First-principles data

## HfWCSi in #160, +1.6% biaxial strain parallel to (0001), zero out-of-plane strain
WC results
density of states N(E) averaged over approximately E_F ± 0.2 eV: 0.267 states/eV per atom
mean Fermi speed: 3.502 10⁵ m/s

## InGa₄P₂Sb₃ in #160, under biaxial strain of +1.5% in the (0001) plane
PW91 results
density of states N(E) averaged over approximately E_F ± 0.2 eV: 0.035 states/eV per atom

## TaNb3As2P2 in Cm
r2SCAN meta-GGA results
density of states N(E) averaged over approximately E_F ± 0.2 eV: 0.152 states/eV per atom

## TaC in P63/mmc
r2SCAN+D3(BJ)-ATM results
density of states N(E) averaged over approximately E_F ± 0.2 eV: 0.412 states/eV per atom
Hill shear modulus: 71.26 GPa
VRH Young's modulus: 196.6 GPa
relative energy (rocksalt phase = 0): 171.6 meV per atom
expt.: TaC (Fm-3m): shear modulus = 221 GPa, Young's modulus = 538 GPa (polycrystal, 298 K, C/Ta 0.994, adjusted to zero porosity)

## rocksalt TiN in #225
DFT (PBE) results
density of states N(E) averaged over approximately E_F ± 0.2 eV: 0.410 states/eV per atom
mean Fermi speed: 7.199 10⁵ m/s

## SiGe in #119
WC results
density of states N(E) averaged over approximately E_F ± 0.2 eV: 0.363 states/eV per atom

## Ti₂Sn in #194, 5 GPa
SCAN results
remark: doubtful
density of states N(E) averaged over approximately E_F ± 0.2 eV: 0.402 states/eV per atom

## Mn₆IrPd in #187, ε_[0001] = -0.8%, uniaxial
DFT (PBE) results
density of states N(E) averaged over approximately E_F ± 0.2 eV: 0.757 states/eV per atom
strain energy: 1.035 meV per atom
uniaxial normal stress (compression negative): -3.679 GPa

## BaFe₂PbO₆ in #123, under biaxial strain of -0.8% in the (001) plane
DFT (PBE) results
remark: doubtful
density of states N(E) averaged over approximately E_F ± 0.2 eV: 0.232 states/eV per atom
electron spin polarization in an energy window around E_F: -13.92 %
strain energy: 1.213 meV per atom

## CaPb₂Sb₂ in #139, 4 GPa
DFT (PBEsol) results
density of states N(E) averaged over approximately E_F ± 0.2 eV: 0.447 states/eV per atom

## AlPt₂ in #139
DFT (PBEsol) results
density of states N(E) averaged over approximately E_F ± 0.2 eV: 0.372 states/eV per atom

## Pt₅InPb in #123
DFT (PBE) results
density of states N(E) averaged over approximately E_F ± 0.2 eV: 0.461 states/eV per atom
Hill shear modulus: 49.25 GPa
VRH Young's modulus: 133.3 GPa
C11: 197.3 GPa
C12: 138.1 GPa
C13: 122.0 GPa

## hcp Ta in #194
revPBE results
density of states N(E) averaged over approximately E_F ± 0.2 eV: 1.229 states/eV per atom
mean Fermi speed: 5.154 10⁵ m/s

## ScTiO3 in R-3c
DFT (PBE) results
density of states N(E) averaged over approximately E_F ± 0.2 eV: 0.439 states/eV per atom
electron spin polarization in an energy window around E_F: 87.85 %
largest local magnetic moment (spin contribution): 0.748 μ_B

## RhCuAl₆ in #187, 2.5 GPa
DFT (PBE) results
density of states N(E) averaged over approximately E_F ± 0.2 eV: 0.343 states/eV per atom

## Ag₂In₃ in #12, 0.5 GPa
DFT-LDA results
remark: doubtful: the k-mesh, or the interpolation on it, may be too coarse
density of states N(E) averaged over approximately E_F ± 0.2 eV: 0.353 states/eV per atom

## Ir₇Pt in #65, under biaxial strain of +2.4% in the (010) plane
r2SCAN meta-GGA results
density of states N(E) averaged over approximately E_F ± 0.2 eV: 1.060 states/eV per atom
strain energy: 29.88 meV per atom
avg. in-plane stress (+ = tension): 13.19 GPa

## WTiO₄ in #65
PBE+U results
density of states N(E) averaged over approximately E_F ± 0.2 eV: 0.653 states/eV per atom

## ZrTi₃Si₄ in #25
DFT (PBE) results
density of states N(E) averaged over approximately E_F ± 0.2 eV: 0.472 states/eV per atom

## CsTiCl3 in P63/mmc, -1.5% biaxial strain in the (0001) plane
RPBE results
density of states N(E) averaged over approximately E_F ± 0.2 eV: 0.557 states/eV per atom
electron spin polarization in an energy window around E_F: 87.71 %

## TiMo₂ in #69
DFT (PBEsol) results
density of states N(E) averaged over approximately E_F ± 0.2 eV: 1.047 states/eV per atom
mean Fermi speed: 4.574 10⁵ m/s

## In₂Al₂AsSb₃ in #160
DFT (PBE) results
density of states N(E) averaged over approximately E_F ± 0.2 eV: 0.040 states/eV per atom

## Sr₂NbTiO₆ in #123, ε_[001] = -2%, uniaxial
optB86b-vdW results
density of states N(E) averaged over approximately E_F ± 0.2 eV: 0.207 states/eV per atom

## Ta₂W₃N₅ in #8, +3% biaxial strain parallel to (010), zero out-of-plane strain
r2SCAN meta-GGA results
density of states N(E) averaged over approximately E_F ± 0.2 eV: 0.456 states/eV per atom
strain energy: 50.98 meV per atom
avg. in-plane stress (+ = tension): 24.40 GPa

## Nb2CrN3 in P-6m2, at 4 GPa
LAK results
density of states N(E) averaged over approximately E_F ± 0.2 eV: 0.438 states/eV per atom

## SnGe in #194
DFT (PBE) results
density of states N(E) averaged over approximately E_F ± 0.2 eV: 0.516 states/eV per atom
energy relative to the P3m1 phase: 128.1 meV per atom

## Ti₂CN in #123
DFT (PBE) results
density of states N(E) averaged over approximately E_F ± 0.2 eV: 0.319 states/eV per atom
mean Fermi speed: 5.933 10⁵ m/s
Hill shear modulus: 199.6 GPa
VRH Young's modulus: 479.0 GPa
C11: 526.3 GPa
C12: 147.4 GPa
expt.: Ti2CN (alloy, Fm-3m): Young's modulus = 430 GPa (sound velocity)

## TeMoS₆ in #123
r2SCAN+rVV10 results
density of states N(E) averaged over approximately E_F ± 0.2 eV: 0.606 states/eV per atom

## Ir₂Ni in #164, keeping the Co₂Ni lattice
r2SCAN meta-GGA results
density of states N(E) averaged over approximately E_F ± 0.2 eV: 0.900 states/eV per atom
mean Fermi speed: 5.376 10⁵ m/s

## TiTa₂Si₆ in #21, ε_[010] = -1%, uniaxial
DFT (PBE) results
density of states N(E) averaged over approximately E_F ± 0.2 eV: 0.240 states/eV per atom
strain energy: 1.605 meV per atom
uniaxial normal stress (compression negative): -3.512 GPa

## Hf₄TiB₅ in #71
r2SCAN meta-GGA results
density of states N(E) averaged over approximately E_F ± 0.2 eV: 0.536 states/eV per atom

## W₂IrNi in #25
DFT (PBE) results
density of states N(E) averaged over approximately E_F ± 0.2 eV: 0.681 states/eV per atom
mean Fermi speed: 4.212 10⁵ m/s